Task: estimate the r²SCAN result for MgGe2Se3 (#71).
Answer: electron effective mass along b 0.059 m₀, electron effective mass along a 0.65 m₀ and electron effective mass m_e* along the c direction 1.2 m₀

Task: estimate the r²SCAN result for AcVO4 (I41/amd).
Answer: ab-plane effective electron mass 1.4 m₀ and electron effective mass m_e* along the c direction 1.2 m₀

Q: What does r²SCAN give for NaPr2OsO6 (P21/c)?
A: The Pr 5d electron count per atom (filled states) is 1.2, the occupied Pr 5d band centre relative to the VBM is -3.83 eV, the Os 5d electron count per atom (filled states) is 5.2, the occupied Os 5d band centre relative to the VBM is -4.33 eV, the O 2p electron count per atom (filled states) is 4.9 and the occupied O 2p band centre relative to the VBM is -3.35 eV.

Q: What does r2SCAN+U+rVV10 give for the gallium titanium iodide GaTiI4 (#12)?
A: The electron effective mass along b is 1.5 m₀ and the electron effective mass along a direction 15° from the reciprocal axis c* is 26 m₀.

Q: What does r²SCAN give for Lu2Ti2O5Se2 (#139)?
A: The energy above the hull (EAH) is 15 meV per atom, the E_coh per atom is 6.44 eV per atom and the ρ_calc is 6.68 g/cm³.

Task: estimate the GW (G0W0 from r2SCAN) result for KSr(CO3)F (#187).
Answer: calculated smallest direct gap 7.57 eV, Z_VBM 0.81, CBM quasiparticle weight Z 0.89, bandgap calculated with spin–orbit coupling (SOC) 7.57 eV and calculated smallest same-k valence-to-conduction gap with SOC 7.57 eV
When KSr(CO3)F (P-6m2) is measured, the optical gap is 6.36 eV (single crystal, UV transmission cut-off wavelength).

Task: estimate the r²SCAN result for intermetallic Mg4PdAu5 (#123).
Answer: real part of the dielectric function at 633 nm -20 and dielectric loss factor ε″ at 633 nm wavelength 13

Task: estimate the r²SCAN result for the magnesium cobalt phosphide Mg2Co3P (#194).
Answer: resistivity × MFP, worst axis 26.9 ×10⁻¹⁶ Ω m²